Calculations on C14 Laves phase TiCr2 with OFR2 yield a spin moment of Ti of 0.00 μB and a spin moment of Cr of 0.00 μB.

With vdW-DF2, we obtain for Rb2Zn3(SeO3)4 (space group P21/c) a volume of 18.4 Å³/atom. Experimentally, it has a volume of 17.32 Å³/atom (293 K, diffraction).

With r2SCAN0, we obtain for CsBa2SnS4Cl (space group P21/c) (on the r2SCAN+rVV10 structure) a calculated band gap of 4.77 eV. When CsBa2SnS4Cl (α, monoclinic) is measured, the band gap is 2.6 eV.

With rVV10, we obtain for famatinite-type Cu3SbSe4 an isotropic shear modulus of 18.0 GPa, an isotropic Young's modulus of 49.0 GPa, an isotropic Poisson's ratio of 0.361, an elastic constant C11 of 74.5 GPa, an elastic constant C12 of 51.2 GPa and an elastic constant C13 of 50.8 GPa. As measured, Cu3SbSe4 (I-42m) has a shear modulus of 19 GPa (298 K), a Young's modulus of 53 GPa (298 K) and a Poisson's ratio of 0.3 (polycrystal, 96.6% dense, 295 K, from measured sound velocities).

With rVV10, we obtain for CsAg5Te3 (space group P42/mnm) a volume of 28.3 Å³/atom. Experimentally, it has a volume of 27.51 Å³/atom (diffraction).

With r2SCAN+D4, we obtain for spinel CoCr2O4 (space group Fd-3m) a volume of 10.2 Å³/atom. Measurements on it find a volume of 10.34 Å³/atom (diffraction).

Calculations on strontiofluorite (strontium fluoride) with AM05 (remark: without LO-TO splitting) yield a top optical phonon of 275 cm-1. When it is measured, the highest zone-centre phonon is 383 cm⁻¹ (fluorite, 300 K).

Calculations on andradite (Ca3Fe2Si3O12) with rev-vdW-DF2 yield a lattice constant a of 12.101 Å. Measurements on it find a = 12.056 Å (cubic garnet, powder x-ray diffraction).

Calculations on CuFeS2 (space group I-42d) with vdW-DF2 (remark: without LO-TO splitting) yield a top optical phonon of 323 cm-1.

Calculations on Ba3Zr2S7 (space group P42/mnm) with HSE06 hybrid DFT yield a volume of 26.7 Å³/atom. Experimentally, it has a volume of 26.32 Å³/atom (153 K, diffraction).

Calculations on O'3-sodium nickelate (space group C2/m) with HSE06+D3 yield an elastic constant C33 of 238 GPa, an elastic constant C44 of 80.9 GPa and an elastic constant C66 of 101 GPa.

Calculations on spinel manganese thiochromite with GGA-PBEsol yield a longitudinal speed of sound of 5.72 km/s, a transverse speed of sound of 2.95 km/s and a Debye temperature of 380 K.